## HfZrTi2S8 in C2/m, sheet, 1 layer
HISS results
calculated smallest valence-to-conduction band gap at the same k-point: 1.667 eV
hole effective mass (harmonic mean over directions): 0.241 m0

## AgBiSTe in P4/nmm, (100) surface, 4.7 Å film
HSE results
calculated smallest valence-to-conduction band gap at the same k-point: 1.076 eV

## AlBN2 in No. 160, (11-20) face, film thickness 4.3 Å
GW (G₀W₀@r2SCAN) results
calculated smallest valence-to-conduction band gap at the same k-point: 3.382 eV

## ordered HfS1.5Se0.5 in No. 164
HSEsol results
calculated smallest valence-to-conduction band gap at the same k-point: 1.523 eV

## InSiTe3 in No. 162, two-dimensional crystal, 2-layer
r2SCAN+D4 results
calculated smallest valence-to-conduction band gap at the same k-point: 0.988 eV

## InHg2Se in No. 12, (010) face, film thickness 10.2 Å
HSEsol results
calculated smallest valence-to-conduction band gap at the same k-point: 0.414 eV

## lead dioxide in No. 12, (001) face, film thickness 8.4 Å
HSE results
calculated smallest valence-to-conduction band gap at the same k-point: 1.272 eV

## ordered Sc0.5Al0.5N, (001) slab, ~8 Å slab cut parallel to {100} of the cubic parent structure, with In occupying the outermost Sc sites
GGA-PBEsol results
calculated smallest valence-to-conduction band gap at the same k-point: 1.328 eV

## AlTlPo2 in No. 140, (100) face, film thickness 8.6 Å
sX-LDA results
calculated smallest valence-to-conduction band gap at the same k-point: 0.905 eV

## ordered In0.5Al0.5S in No. 46, (010) face, film thickness 18.0 Å
HISS results
calculated smallest valence-to-conduction band gap at the same k-point: 2.155 eV

## Ge3Si in I-42d
HISS results
calculated smallest valence-to-conduction band gap at the same k-point: 1.474 eV

## Pb2SeTe in I41/amd, (100) surface, 9.4 Å film
HISS+SOC results
calculated smallest valence-to-conduction band gap at the same k-point: 0.326 eV
experiment: bulk PbSe0.5Te0.5 (alloy, Fm-3m): band gap = 0.3 eV (300 K, optical gap)

## NbTl2CsTe4 in No. 121, (001) face, film thickness 4.5 Å
HSE results
calculated smallest valence-to-conduction band gap at the same k-point: 2.631 eV

## GeSiN2O in No. 9, (010) face, film thickness 11.3 Å
DFT-LDA results
calculated smallest valence-to-conduction band gap at the same k-point: 2.562 eV

## Na3Sr3Sb2Bi in No. 189
HSEsol+SOC results
calculated smallest valence-to-conduction band gap at the same k-point: 0.848 eV

## ordered InSe0.5S0.5 in No. 10
HSE results
calculated smallest valence-to-conduction band gap at the same k-point: 1.956 eV
hole effective mass (harmonic mean over directions): 0.322 m0

## ordered Hf0.5Zr0.5S1.75Se0.25 in No. 8, two-dimensional crystal, 1-layer slab
HSE06+D3(BJ) results
calculated smallest valence-to-conduction band gap at the same k-point: 1.803 eV

## GeBi2S4 in R-3m
r²SCAN results
calculated smallest valence-to-conduction band gap at the same k-point: 0.990 eV

## LiBi3O4At2 in Amm2
HSE results
calculated smallest valence-to-conduction band gap at the same k-point: 2.394 eV
hole effective mass (harmonic mean over directions): 0.536 m0

## Al2BP3, (100) slab, roughly 7 angstroms thick, using the ordered phase's crystallographic axes, outermost phosphorus atoms replaced by arsenic
DFT-LDA results
calculated smallest valence-to-conduction band gap at the same k-point: 0.632 eV

## Rb2OsO4 in I-42m, (101) surface, 10.2 Å film
HSE results
calculated smallest valence-to-conduction band gap at the same k-point: 2.592 eV

## β-arsenic telluride, two-dimensional crystal, 1-layer slab
r2SCAN+D3(BJ) results
calculated smallest valence-to-conduction band gap at the same k-point: 0.805 eV
experiment: bulk As2Te3 (alpha, monoclinic, C2/m): band gap = 0.46 eV

## RhNaS2 in No. 164, (11-20) face, film thickness 10.8 Å
r²SCAN results
calculated smallest valence-to-conduction band gap at the same k-point: 0.490 eV

## ZnCd2Se3, (110) slab, ~8 Å thick ({21-30} of the parent hexagonal lattice), outermost Se replaced by S
HSE results
calculated smallest valence-to-conduction band gap at the same k-point: 2.730 eV